## Mo4W2TaTi [R-3m, No. 166]
PBEsol results
remark: without LO-TO splitting
highest Γ-point phonon frequency: 289 cm-1

## MgCd3Te4 [P-4m2, No. 115]
PBEsol results
remark: without LO-TO splitting
highest Γ-point phonon frequency: 265 cm-1

## TiTlLiF6 [P312, No. 149]
r²SCAN results
remark: without LO-TO splitting
highest Γ-point phonon frequency: 597 cm-1

## CuAuBa2 [Fm-3m, No. 225]
AM05 results
remark: without LO-TO splitting
highest Γ-point phonon frequency: 89 cm-1

## CaCsP [P4/nmm, No. 129], ε_biax = +1% in the (001) plane, all other strains zero
r²SCAN+D4 results
remark: without LO-TO splitting
highest Γ-point phonon frequency: 240 cm-1

## ZnNiY2 [Fm-3m, No. 225]
PET-OMat-S (machine-learned potential) results
remark: without LO-TO splitting
highest Γ-point phonon frequency: 162 cm-1

## PdLaSi [P63/mmc, No. 194]
PBEsol results
remark: without LO-TO splitting
highest Γ-point phonon frequency: 313 cm-1

## Sn2AlMgBa [I-4m2, No. 119], +2.25% [001]/[100] shear strain
PET-MAD-S 1.6 (machine-learned potential) results
remark: without LO-TO splitting
highest Γ-point phonon frequency: 240 cm-1

## Ba2CuAg [R3m]
PBEsol results
remark: without LO-TO splitting
highest Γ-point phonon frequency: 152 cm-1

## YTiPt [P4/nmm]
PET-OMat-S (machine-learned potential) results
remark: without LO-TO splitting
highest Γ-point phonon frequency: 273 cm-1

## InCsTe2 [I-4m2, No. 119]
SG4 results
remark: without LO-TO splitting
highest Γ-point phonon frequency: 182 cm-1

## hexagonal diamond Si [P63/mmc, No. 194]
modified Tersoff (force field) results
remark: without LO-TO splitting
highest Γ-point phonon frequency: 614 cm-1
measured: highest zone-centre phonon = 516 cm⁻¹ (4-layer polytype, powder, Raman at room temperature)

## β-GaS [P63/mmc], +3.6% shear strain between [1-100] and [0001]
LDA results
remark: without LO-TO splitting
highest Γ-point phonon frequency: 376 cm-1
measured: unstrained GaS (β, P63/mmc): highest zone-centre phonon = 360.7 cm⁻¹ (298 K, A1g mode, Raman)

## Al3In3N2As4 [P3m1, No. 156]
MACE-MPA-0 (machine-learned potential) results
remark: without LO-TO splitting
highest Γ-point phonon frequency: 656 cm-1

## MoIr3 [P63/mmc], +2.4% biaxial strain in the (11-20) plane, other dimensions held
r²SCAN results
remark: without LO-TO splitting
highest Γ-point phonon frequency: 190 cm-1

## AlAgSiS4 [I-4, No. 82], (001) biaxial strain, ε = +0.5%
r²SCAN results
remark: without LO-TO splitting
highest Γ-point phonon frequency: 525 cm-1